{"formula": "AlB2-type zirconium boride", "case": "substitutional P on the B site (P_B), 1-in-16 replacement", "xc": "r2SCAN meta-GGA", "ΔE_sub [eV]": 2.18}
{"formula": "C2 Ti1 V1", "case": "(11-20) film, film thickness ~7 Å, plane indexed on the ordered lattice", "xc": "HSE06 hybrid DFT", "total magnetic moment per atom [μB/atom]": 0.18}
{"formula": "monoclinic Hg1 Se1 Te4 Zn4", "sg": "No. 8", "xc": "DFT (PBEsol)", "hole eff. mass (directional harmonic avg.) [mₑ]": 0.383, "Hill-averaged shear modulus GH [GPa]": 22.23, "modulus of elasticity (Hill average) [GPa]": 58.10, "Poisson's ratio (Hill)": 0.307, "aggregate compressional wave velocity VP [km/s]": 3.568}
{"formula": "VPd2Zn", "sg": "P4/mmm", "case": "neutral Zn vacancy, 32-atom cell, from the pure elements", "xc": "r2SCAN meta-GGA", "defect formation energy [eV]": 1.55}
{"formula": "L12 Fe3Pt", "case": "substitutional Bi on the Fe site (Bi_Fe), 1-in-24 replacement", "xc": "r2SCAN meta-GGA", "remark": "doubtful", "ΔE_sub [eV]": 1.47}
{"formula": "K3ScCl6", "sg": "R-3", "case": "Ti substituting for Sc, 1 in 4", "xc": "r2SCAN meta-GGA", "total magnetization of the cell [Bohr magnetons]": 1, "maximum spin magnetic moment on a single atom [Bohr magnetons]": 0.877}
{"formula": "monoclinic Hf1 Te4 Ti1", "sg": "No. 10", "case": "sheet, layer number N = 1", "xc": "rVV10", "energy of cleavage [J/m^2]": 0.45}
{"formula": "monoclinic Si1 Zn1 Zr2", "sg": "No. 5", "case": "substitutional Nb on the Zr site (Nb_Zr) (next to 3 Si and 4 Zn), 1-in-14 replacement", "xc": "HSEsol", "DOS within ~0.4 eV of EF [states/eV per atom]": 0.458}
{"formula": "AuI", "sg": "Fddd", "xc": "HSE06 hybrid DFT", "theoretical largest gap near EF [eV]": 2.649, "theoretical gap between the highest occupied and lowest unoccupied levels [eV]": 2.649}
{"formula": "Fe2Co5Ge", "sg": "Pbam", "case": "(100) surface, 12.2 Å film", "xc": "HSE06 hybrid DFT", "remark": "doubtful: it includes the strain energy of another functional's geometry", "surface energy σ [J/m^2]": 1.87}
{"formula": "monoclinic Ba3 Ni2 O6 Zn1", "sg": "No. 5", "xc": "r2SCAN meta-GGA", "average electron effective mass [mₑ]": 0.85}
{"formula": "rhombohedral Hg2 S3 Se2 Zn3", "sg": "No. 160", "case": "neutral Zn interstitial (Zn_i), simulation box of 40 atoms", "xc": "HSE06 hybrid DFT", "theoretical largest gap near EF [eV]": 0.473, "theoretical gap between the highest occupied and lowest unoccupied levels [eV]": 0.473, "total magnetization of the cell [Bohr magnetons]": 0.000, "maximum spin magnetic moment on a single atom [Bohr magnetons]": 0.000}
{"formula": "Cl6 Cr1 Ti1", "case": "sheet", "xc": "HSEsol", "remark": "doubtful: the cell and its end members may not have kept one structure", "enthalpy of mixing from the two-dimensional end members CrCl3 and TiCl3 of the same structure type [meV/atom]": 2.580}
{"formula": "monoclinic Al5 As5 In2 Sb2", "sg": "No. 8", "case": "substitutional Ga on the In site (Ga_In) (site 2 of 2), 1-in-6 replacement", "xc": "DFT (PBEsol)", "theoretical largest gap near EF [eV]": 0.360, "theoretical gap between the highest occupied and lowest unoccupied levels [eV]": 0.360}
{"formula": "tetragonal La1 Ru2 Si2 Y1", "sg": "No. 99", "case": "substitutional Sr on the La site (Sr_La), 25% Sr substitution", "xc": "MGGAC", "DOS within ~0.4 eV of EF [states/eV per atom]": 0.580}
{"formula": "MgGeO3", "sg": "P21/m", "measured": "MgGeO3 (Pbca): optical gap 5.68 eV (polycrystal, 295 K, diffuse reflectance)", "xc": "HSE06+D3", "theoretical band gap Eg [eV]": 5.20}
{"formula": "cubic Bi1 Ga1 Zn1", "sg": "No. 216", "xc": "r2SCAN meta-GGA", "Hill-averaged shear modulus GH [GPa]": 22.13, "modulus of elasticity (Hill average) [GPa]": 58.06, "C11 [GPa]": 97.25, "C12 [GPa]": 28.53, "C44 [GPa]": 16.36, "Poisson's ratio (Hill)": 0.312}
{"formula": "Cs3Te2Se2", "sg": "P-1", "xc": "HSE06 hybrid DFT", "theoretical band gap Eg [eV]": 0.00}
{"formula": "monoclinic Pt2 S2 Se1 Te1", "sg": "No. 8", "xc": "rev-vdW-DF2", "DOS within ~0.4 eV of EF [states/eV per atom]": 0.218}
{"formula": "tetragonal B2 C2 Sr1", "sg": "No. 140", "case": "(1 0 1) face, 8.9 Å thin film", "xc": "WC", "ionisation energy [eV]": 3.53}
{"formula": "FeB-type zirconium monogermanide", "case": "(0 0 1) face, 5.4 Å thin film", "xc": "r2SCAN meta-GGA", "DOS within ~0.2 eV of EF [states/eV per atom]": 0.514}
{"formula": "monoclinic As5 Ga2 In4 P1", "sg": "No. 6", "case": "neutral As-on-Ga antisite (As_Ga) (site 1 of 2), 24-atom cell, μi = μi(pure element)", "xc": "HSE06 hybrid DFT", "remark": "doubtful: it includes the strain energy of another functional's geometry", "defect formation energy [eV]": 2.32}
{"formula": "monoclinic Na2 S1 Sb1 Sc1 Se3", "sg": "No. 6", "xc": "PET-OMat-S+D3(BJ) (machine-learned potential)", "K0 [GPa]": 46}
{"formula": "orthorhombic Co4 Ni1", "sg": "No. 71", "xc": "DFT (PBEsol)", "DOS within ~0.2 eV of EF [states/eV per atom]": 1.101, "DOS spin polarization near EF [%]": -72.64, "maximum spin magnetic moment on a single atom [Bohr magnetons]": 1.626}